Fe5SiB2 (I4/mcm): calculated and measured properties

Net moment: calculated: r2SCAN meta-GGA 1.41 μB/atom; DFT (PBEsol) 1.013 μB/atom; RPBE 1.113 μB/atom; AM05 1.096 μB/atom; LAK 1.484 μB/atom; DFT-LDA 1.032 μB/atom; BEEF-vdW 1.074 μB/atom; MS-B86bl 1.18 μB/atom; DFT (PBE) 1.086 μB/atom; r2SCAN-L 1.226 μB/atom; revTPSS 1.117 μB/atom | measured: 1.13 μB/atom (at 5 K, from the magnetisation in 5 T, on a polycrystal)
Band gap: calculated: BEEF-vdW 0.00 eV; r2SCAN-L 0.00 eV; revTPSS 0.00 eV; DFT (PBE) 0.00 eV; DFT-LDA 0.00 eV; DFT (PBEsol) 0.00 eV; AM05 0.00 eV; MS-B86bl 0.00 eV; LAK 0.00 eV; PBEsol+DMFT 0.00 eV; r2SCAN meta-GGA 0.00 eV; HSE06 hybrid DFT 0.00 eV; RPBE 0.00 eV | measured: 0 eV (metallic, no gap)
Resistivity at 300 K: calculated: phonons alone in PBEsol, with the spins held in order, at 300 K 69.09 μΩ cm; DFT (PBEsol) 69 μΩ cm | measured: 120 μΩ cm (polycrystal, 295 K)